First-principles data

Ca6FeN5 in R3c by r2SCAN meta-GGA => rigidity modulus 19 GPa, Young's modulus (Y) 51 GPa
(011)-oriented SiPF7 surface in Pmn21 by r2SCAN+rVV10 => E_surf 0.10 J/m2
CaYAlO4 in I4mm by r2SCAN meta-GGA => rigidity modulus 116 GPa, Young's modulus (Y) 287 GPa
Li4Cu2O in P4/nmm by r2SCAN meta-GGA => theoretical bandgap 0.00 eV
GeSe in R-3m by HSE06 hybrid DFT => theoretical direct gap Eg^dir 0.44 eV; vs measured: GeSe (Pnma): smallest direct gap 1.15 eV (single crystal, room-temperature absorption)
Gd2Hf4O11 in Cm by r2SCAN meta-GGA => rigidity modulus 102 GPa, Young's modulus (Y) 265 GPa
(110)-oriented Ba2PbSc2S6 surface in C2/c by r2SCAN meta-GGA => E_surf 0.57 J/m2
ScZr2TaO8 in P-1 by HSE06 hybrid DFT => theoretical direct gap Eg^dir 5.04 eV
(011)-oriented Pb2BiCu3O7 surface in Pmmm by r2SCAN meta-GGA (remark: perhaps lowered by a distortion) => E_surf 0.44 J/m2
LiNi4H5 in I4/m, spin-orbit: if heavy by isotropic Eliashberg theory in r2SCAN => isotropic Eliashberg Tc (r2SCAN, SOC-corrected where applicable) 2.0 K
Mg7Si2B10 in Pmn21 by r2SCAN meta-GGA => rigidity modulus 81 GPa, Young's modulus (Y) 198 GPa
Ca2Y4Zn3 in I4/mmm by r2SCAN meta-GGA => E_f -0.23 eV atom⁻¹
CsCl2F in R3m, wavelength: 193 by HSE06 with independent particles => HSE06 high-frequency dielectric constant in the independent-particle approximation 3.04
ReOsB4 in Pmm2 by r2SCAN meta-GGA => mean atomic volume 9.1 A^3/atom
Cu2TiSe3 in Pmmn by r2SCAN meta-GGA => rigidity modulus 13 GPa, Young's modulus (Y) 31 GPa
CsGeCl3 in I-43m by r2SCAN+rVV10 => K0 15 GPa